First-principles data

Task: estimate the HSEsol result for RbNaCdF₆ [P312].
Answer: volume 19 Å3/atom

Task: estimate the r2SCAN result for ordered Mg₀.₄Cd₀.₆S₀.₆Se₀.₄ [R3m] (+1.5% (0001) biaxial strain) (remark: without LO-TO splitting).
Answer: maximum zone-center phonon frequency (no LO-TO splitting) 358 cm⁻¹

Task: estimate the HSE06 result for LaYPtZn [Amm2].
Answer: volume 25 Å3/atom

Q: What does PBEsol+D4 give for CsIBr₂ [R3̄m]?
A: The ΔEf is -1.3 eV/atom.

Task: estimate the PBEsol result for BaZnCd [C2/m].
Answer: mass density 6.407 g/cm³, length of lattice vector a 11.20 angstrom, lattice constant b 5.008 angstrom, c-axis lattice parameter 8.074 angstrom, lattice angle β of the conventional cell 133.9 degrees and average distance from the Cd site to its 4 nearest neighbors 2.938 angstrom

Task: estimate the HSE06 result for MgCd₂Se₃ [Cc].
Answer: calculated band gap 2.2 eV

Task: estimate the LDA result for VNbSiGe [Pmm2].
Answer: density of states N(E) averaged over approximately EF ± 0.2 eV 0.555 states/eV per atom and Fermi velocity averaged over the Fermi surface 4.231 10⁵ m/s

Task: estimate the PBEsol result for alpha-ZnP2 [P43212] (+3% shear strain between [001] and [100]).
Answer: lowest zone-center optical phonon frequency (negative if imaginary) 57.36 cm⁻¹, orientationally averaged electronic relative permittivity εr,∞ 10.34 and polarization-averaged long-wavelength refractive index 3.216
As measured, unstrained ZnP2 (P41212) has a refractive index of 3.115 (single crystal, at 632.8 nm, along c, 293 K).